First-principles data

## Co5Mn in C2/m, monoclinic
r2SCAN meta-GGA results
site moments (Mn): 3.35 μB

## PbPuCl6 in R-3
r2SCAN+U results
site moments (Pu): 3.88 μB

## MnK2I5 in I4mm, tetragonal
r2SCAN+U+rVV10 results
site moments (Mn): 4.28 μB

## NiRhPt in Cmcm
r2SCAN meta-GGA results
site moments (Ni): 1.05 μB
site moments (Rh): 0.86 μB
site moments (Pt): 0.40 μB

## RhYSb2 in P4/nmm, tetragonal
r2SCAN meta-GGA results
site moments (Rh): 0.35 μB

## RhCo2Ta in P4/mmm, tetragonal
r2SCAN meta-GGA results
site moments (Ta): -0.30 μB
site moments (Co): 1.23 μB
site moments (Rh): 0.04 μB

## FrEuBr3 in Cmcm
r2SCAN+rVV10 results
site moments (Eu): 6.89 μB

## GaZn2PdBa in P4/mmm, tetragonal
r2SCAN meta-GGA results
site moments (Ba): 0.06 μB
site moments (Pd): 0.04 μB

## FePt3 in I4/mmm
r2SCAN meta-GGA results
site moments (Fe): 3.48 μB
lab value: FePt3 (Pm-3m): ordered moment 3.3 μB (for Fe, neutron diffraction)

## Cu2PuBr6 in P21/c
r2SCAN+U+rVV10 results
site moments (Cu): -0.05 μB
site moments (Pu): 4.14 μB

## MnNa5S4 in Pmmn, orthorhombic
r2SCAN meta-GGA results
site moments (Mn): 3.58 μB

## Np2K5F12 in P-1, triclinic
r2SCAN+U results
site moments (Np): 2.99 μB